Calculations on Sn3GeTe4 (P2/c, No. 13) with DFT-PBEsol yield a V/N of 30 Å³/atom.
With DFT-r2SCAN, we obtain for Ti2Hf2O7 (C2/m) a V/N of 14 Å³/atom.
Calculations on Al7Cu2Pt5 (Cmmm, No. 65) with DFT-PBEsol yield a V/N of 14 Å³/atom.
Calculations on Al5In2P5Sb2 (R3m, No. 160) ([11-20] axis strained uniaxially by -1.5%) with DFT-r2SCAN yield a V/N of 24 Å³/atom.
Calculations on NiRh4Ti3 (P4/mmm, No. 123) with PET-OMat-S (machine-learned potential) yield a V/N of 14 Å³/atom.
Calculations on AlNiMoTa (F-43m, No. 216) ([001] axis strained uniaxially by +1.5%) with TPSS yield a V/N of 15 Å³/atom.
Calculations on Cd3MgTe4 (P-4m2, No. 115) with MACE-MPA-0 (machine-learned potential) yield a V/N of 36 Å³/atom.
Calculations on AlCoRuNb (Pmmm, No. 47) with DFT-r2SCAN yield a V/N of 14 Å³/atom.
Calculations on CuCo2 (P-3m1, No. 164) with EAM (force field) yield a V/N of 11 Å³/atom.
Calculations on In2K3Br5 (I4/mmm, No. 139) (ε_biax = -3.6% in the (100) plane) with DFT-r2SCAN yield a V/N of 35 Å³/atom.
Calculations on Sb2Ga2SSe5 (P-3m1, No. 164) with r2SCAN+D3(BJ) yield a V/N of 24 Å³/atom.
With r2SCAN+D3(BJ), we obtain for Pt3V2S4Se6 (P3m1, No. 156) (ε_biax = -0.75% in the (0001) plane) a V/N of 20 Å³/atom.
With DFT-r2SCAN, we obtain for Be2Sn2P3Bi (C2, No. 5) a V/N of 22 Å³/atom.
With DFT-PBEsol, we obtain for La2SrTe2F4 (I4/mmm, No. 139) a V/N of 20 Å³/atom.
Calculations on NiMnGe (P6_3/mmc, No. 194) (ferromagnetic alignment) with rVV10 yield a V/N of 13 Å³/atom.
Calculations on TiGeO4 (I4_1/amd, No. 141) with DFT-r2SCAN yield a V/N of 11 Å³/atom.
Calculations on Mo2VZrN4 (P-1, No. 2) with PET-OMAD-S (machine-learned potential) yield a V/N of 10 Å³/atom.
With DFT-PBEsol, we obtain for Ni4La2Sb2CN (C2/m, No. 12) a V/N of 16 Å³/atom.
With DFT-r2SCAN, we obtain for Cs3SO4F (P-43m, No. 215) a V/N of 23 Å³/atom.
With MACE-MPA-0 (machine-learned potential), we obtain for Sr2HfNbSe6 (P4/mmm) a V/N of 27 Å³/atom.
Calculations on C10H12P2O4 (P-1, No. 2) with r2SCAN+D3(BJ)-ATM yield a V/N of 11 Å³/atom.
Calculations on BaSi2 (P4332) (at 1.5 GPa) with vdW-DF3-opt2 yield a V/N of 25 Å³/atom. Experiment gives BaSi2 (P-3m1) at ambient pressure a volume of 25.20 Å³/atom (diffraction).
With MACE-MPA-0 (machine-learned potential), we obtain for PdSrP (P6_3/mmc, No. 194) a V/N of 22 Å³/atom.
With DFT-r2SCAN, we obtain for vanadium(IV) oxide (Cmcm, No. 63) (remark: doubtful: the run may have ended in a false, metastable or unconverged electronic or spin state) a V/N of 12 Å³/atom. When VO2 (P21/c) is measured, the volume is 9.84 Å³/atom (diffraction).